[DFT-r2SCAN] Ca5MgZn4 [P4/mmm]: interband ε2 (0.5 eV) = 44, interband ε2 (0.75 eV) = 14, interband ε2 (1 eV) = 6.7, interband ε2 (1.25 eV) = 4.8, interband ε2 (1.5 eV) = 5.5, interband ε2 (2 eV) = 9.4
[DFT-r2SCAN] Ti3C2 [C2/m]: states at the Fermi level = 0.42 per eV per atom
[DFT-r2SCAN] CuPtSc [Cmcm]: mean Bader charge (Sc) = 1.64 e, mean Bader charge (Pt) = -1.42 e, mean Bader charge (Cu) = -0.22 e
[r2SCAN+U] Cu3ZnMn4O12 [Im-3]: volume = 9.2 Å³ per atom
[DFT-r2SCAN] Cr2ScB6 [Immm]: quadrupole coupling size (Cr) = 16.2 MHz, highest NQR line (Cr) = 8.25 MHz
[r2SCAN+U] Bi2CoSnO6 [P21/c]: sizes of spin moments (with spin-orbit coupling, Co) = 2.62 μB
[r2SCAN+U] Mn2LiO4 [C2/m]: volume = 10.1 Å³ per atom [experiment: Mn2LiO4 (Fd-3m): volume = 10.01 Å³/atom (diffraction)]
[DFT-r2SCAN] Ru7Ti4Sb6 [Im-3m]: permittivity at 633 nm (ε1) = 14, permittivity at 633 nm (ε2) = 25